Computed values

Crystal; Symmetry; System; Functional; Result; measured
YBiGa₂O₆; R3, #146; -; PBE; formation energy -2.0 eV per atom; -
ZrSnSe₄; -; substitutional gallium impurity at the tin site in a sheet, 1 in every 6 substituted; PBE; work function 6.0 eV; -
(0 0 1) TaNb₂C₃ surface; Immm, #71; t_film = 14.3 Å; PBE; density of states within about 0.2 eV of the Fermi level 0.401 states/eV per atom; -
Ga₂Al₃As₅; R3m, #160; -; PET-MAD-S 1.6+D3(BJ) (machine-learned potential); elastic constant C44 35.43 GPa; -
BN; P6̄m2, #187; -; HSE06@PBE; calculated band gap 5.7 eV; optical gap = 6.04 eV (deep-UV cryogenic micro-photoluminescence of the exciton)
(1 1 0) K₂ClBr surface; P4/mmm, #123; t_film = 6.6 Å; PET-OMat-S (machine-learned potential); surface energy 0.1 J/m²; -
(0 0 1) Li₄PH surface; I4₁/a, #88; t_film = 15.1 Å; HSE06@PBE; ionization energy 3.9 eV; -
Zn₂HfO₄; Fd3̄m, #227; -; PBE; lattice constant a 8.764 Å; -
Ca₂WSeO₈; I4̄, #82; -; PBE; "mean electronic relative permittivity 3.555; long-wavelength refractive index (mean over directions) 1.885; birefringence (extraordinary less ordinary index) -0.018"; -
CuSnO₂; P4mm, #99; 2D slab, 3-layer-thick film; PBE+U; work function 5.2 eV; -
ScAsSe₂Te; R3m, #160; 2D slab, 2-layer-thick film; PBE+D3(BJ); "mean distance to the nearest neighbour 2.717 Å; height between the outermost atoms 15.87 Å; mean spacing of the layers 9.434 Å"; -
In₂SbP; P3m1, #156; -; WC; volume 30 Å³ per atom; -